DFT results

DFT-PBE gives wurtzite AgI a single-crystal elastic constant C33 of 39.1 GPa, a single-crystal elastic constant C44 of 5.2 GPa and a single-crystal elastic constant C66 of 5.8 GPa. In experiments on AgI (P63mc), the C33 is 35.4 GPa (wurtzite, 298 K), the C44 is 3.73 GPa (295 K) and the C66 is 3.99 GPa (wurtzite, 298 K).

HSE06+D3 predicts that perovskite RbCoF3 has a cell volume per atom of 14 Å3/atom.

r2SCAN with independent particles and r2SCAN's gap predicts that tetragonal KN3 (r2SCAN-optimized structure) has an ε_∞ of 3.22. Measurements on KN3 (I4/mcm) find an electronic permittivity of 2.3.

vdW-DF-cx gives cotunnite-type PbBr2 a calculated direct band gap of 3.14 eV. In experiments on it, the optical gap is 3.97 eV (8 K, polarized reflectance).